Pb(HCO2)2 (P212121): calculated and measured properties

Volume
- lab: 11.78 Å³/atom (297 K, diffraction)
- calculated, r2SCAN+rVV10: 11.4 Å³/atom